Calculated properties

Na3Ru3Mo5O24 (space group P1)
functional: r²SCAN+U
bulk modulus: 98 GPa

Y3Cu4 (space group Immm)
functional: MS2
bulk modulus: 74 GPa

Cu2CdSiTeSe3 (space group Cm)
functional: DFT-r2SCAN
volume: 23.7 Å³ per atom

CeVO4 (space group P2_1/c)
functional: DFT-r2SCAN
remark: the magnetic order is undecided
net magnetic moment: 0.17 μB per atom

Co2GaGe (space group P-6m2), (10-12) surface
functional: DFT-r2SCAN
surface energy: 1.34 J/m²

Ti2Co2NiCuZnIn (space group P4/nmm)
functional: DFT-r2SCAN
formation energy: -0.29 eV per atom

HoNiPb5 (space group Cmcm)
functional: DFT-r2SCAN
remark: 4f moments left out
net magnetic moment: 0.00 μB per atom

GaP3N6 (space group P1)
functional: r²SCAN+rVV10
net magnetic moment: 0.00 μB per atom

ZrTi3C2 (space group P-3m1)
functional: r²SCAN+DMFT at 600 K with a fixed double counting, paramagnetic
paramagnet's gap by DMFT: 0.0 eV
mass enhancement by DMFT: 1.10
electronic heat capacity coefficient γ by DMFT, per formula unit: 9.0 mJ/(mol K²)
largest instantaneous local moment along one axis by DMFT: 1.53 μB
paramagnet's largest lasting local moment along one axis by DMFT: 0.09 μB

Co2Pd2GaAs (space group Amm2)
functional: DFT-r2SCAN
density: 9.50 g/cm³
energy above competing phases: 180 meV/atom
cohesive energy: 4.11 eV/atom
states at Fermi level: 0.36 per eV per atom

Fe3WO6 (space group Ia-3)
functional: r²SCAN+U
net magnetic moment: 0.00 μB per atom

BaGeO2(SO4) (space group P2_1)
functional: DFT-r2SCAN
formation energy: -2.18 eV per atom

Ti7Ge (space group C2/m), spin polarization neglected
functional: DFT-r2SCAN
formation energy: -0.16 eV per atom

SrPtZn4 (space group P-6m2)
functional: the RPA on a reaction (on r²SCAN's orbitals)
energy to give off solid Zn by the RPA: 0.11 eV per Zn atom

Y2Cr3S12 (space group P-1)
functional: DFT-r2SCAN
largest atomic moment: 2.75 μB
magnetisation: 0.00 T
lead of parallel spins over the best other order: -15 meV per magnetic atom

Lu2ZrO5 (space group I-4m2)
functional: DFT-r2SCAN
net magnetic moment: 0.00 μB per atom

LaMg2MnGaP4 (space group P2_1/m)
functional: r²SCAN+rVV10
net magnetic moment: 0.00 μB per atom

BaIn2O4 (space group P2_1/m)
functional: DFT-r2SCAN
volume: 16.4 Å³ per atom
measured: BaIn2O4 (P21/c): volume 14.68 Å³/atom (diffraction)

BaAgCuSiSe4 (space group I-4), (100) surface
functional: r²SCAN+rVV10
surface energy: 0.45 J/m²

Ca5In2P6 (space group Pbam)
functional: DFT-r2SCAN
volume: 23.4 Å³ per atom

CoF3 (space group I4_1/a)
functional: r²SCAN+U
shear modulus: 34 GPa
Young's modulus: 83 GPa

B2AsP (space group I-42d)
functional: AFQMC on cohesion (against r²SCAN)
correction by AFQMC to the cohesive energy: -0.02 eV per atom

CsInSiO4 (space group R3)
functional: r²SCANh
calculated band gap: 4.70 eV

Hf2GeO6 (space group I4_1/a)
functional: DFT-r2SCAN
net magnetic moment: 0.00 μB per atom

La2SbO5 (space group P-1)
functional: r²SCAN+rVV10
density: 6.29 g/cm³
energy above competing phases: 74 meV/atom
cohesive energy: 6.17 eV/atom

KTlHfTiTe4 (space group P2/m), (001) surface plane
functional: DFT-r2SCAN
work function: 1.62 eV

AgCuSb2Te2S2 (space group Cmc2_1)
functional: DFT-HSE06
calculated least direct gap: 1.19 eV
calculated band gap with spin-orbit coupling: 0.93 eV

FeGaAlRhO6 (space group P3m1)
functional: r²SCAN+U
largest atomic moment: 4.06 μB
lead of parallel spins over the best other order: -1 meV per magnetic atom

KYMo3O8 (space group R-3m)
functional: r²SCAN+rVV10
calculated least direct gap: 1.84 eV

AgMg2(PO4)2 (space group P2_1/c)
functional: DFT-r2SCAN
remark: the magnetic order is undecided
net magnetic moment: 0.08 μB per atom

BaAu2NbS4 (space group Cm)
functional: DFT-r2SCAN
volume: 24.3 Å³ per atom

NiAl3Ge3 (space group P-3m1)
functional: DFT-r2SCAN
net magnetic moment: 0.00 μB per atom